Simulation summary

DFT-PBEsol run on orthorhombic Hg₅S₃Te₂ (Imm2) (remark: metallic, and in good metals electrons carry most of the heat; the lattice part leaves out scattering by electrons, so may be too high) finished: frequency of the lowest Γ-point optical mode (negative values denote imaginary frequencies) = 16.15 1/cm, average lattice thermal conductivity at 300 K = 0.692 W/m-K, isotopically pure lattice thermal conductivity κ_pure at 300 K, averaged over x, y and z = 0.693 W/m-K
r²SCAN+D4 run on tetragonal Lu₂Ba₂O₅ (P4/mmm), (001)-plane biaxial strain: +1.5% finished: frequency of the lowest Γ-point optical mode (negative values denote imaginary frequencies) = 13.82 1/cm, mean clamped-ion dielectric constant = 4.017, n∞ (orientational average) = 2.004, ne − no = 0.038
DFT (LDA) run on trigonal Zn₄Be₄S₇Se (P3m1) finished: cell volume per atom = 17 Å³ per atom
HSE03 run on rhombohedral KICl₂ (R3̄m) finished: calculated smallest direct gap = 3.484 eV, orientationally averaged effective hole mass (harmonic average) = 1.455 m₀
DFT-PBEsol run on monoclinic Ca₅B₃O₉F (Cm), at 6 gigapascals finished: cell volume per atom = 12 Å³ per atom; vs experiment: Ca5B3O9F (Cm) at ambient pressure: volume = 12.59 Å³/atom (diffraction)
PBEsol+SOC run on tetragonal PdNb (P4/nmm) (remark: without LO-TO splitting) finished: highest Γ-point phonon frequency = 229 1/cm
PET-OMAD-S (machine-learned potential) run on cubic RhNbGe (F4̄3m) finished: ΔEf = -0.6 eV/atom
DFT-HSE06 run on tetragonal Li₂ClI (I4̄2d) finished: calculated VBM–CBM gap = 5.5 eV
DFT-PBEsol run on cubic CoRh₇ (Fm3̄m) (remark: not the ground state) finished: electronic DOS in a window of about ±0.2 eV centered on the Fermi energy = 1.351 states/eV per atom, spin polarization ratio near the Fermi energy = 4.37 %, polycrystalline shear modulus in the Voigt-Reuss-Hill approximation = 163.6 GPa, isotropic Young's modulus in the Voigt–Reuss–Hill (VRH) scheme = 410.6 GPa, elastic stiffness coefficient c11 = 433.6 GPa, elastic stiffness coefficient c12 = 201.3 GPa
DFT-r2SCAN run on rhombohedral CsClF₆ (R3̄) finished: cell volume per atom = 17 Å³ per atom
PET-OMat-S (machine-learned potential) run on Ti2Pt2PbSi (R3m) finished: incompressibility = 138 GPa
DFT-r2SCAN run on rhombohedral AlSc₂Ga₂N₅ (R3m), at 6 gigapascals finished: cell volume per atom = 10 Å³ per atom
DFT-HSE06 run on tetragonal PbCa₄Te₅ (I4/mmm), [100], [001] shear strain component = +3.6% finished: calculated VBM–CBM gap = 1.7 eV
DFT-r2SCAN run on trigonal GaB₂As₃ (P3m1) finished: mass per unit volume = 5.290 g/cm3, mean nearest-neighbour distance = 2.128 angstrom, a = 3.583 angstrom, unit cell dimension c = 8.926 angstrom, average first-shell bond length around the As site = 2.146 angstrom
DFT-PBEsol run on Ga4AlP3As2 (R3m), +3% biaxial strain in the (10-10) plane finished: cell volume per atom = 22 Å³ per atom
HISS run on orthorhombic Ru₂La₂SiGe (Imma) finished: calculated VBM–CBM gap = 0.0 eV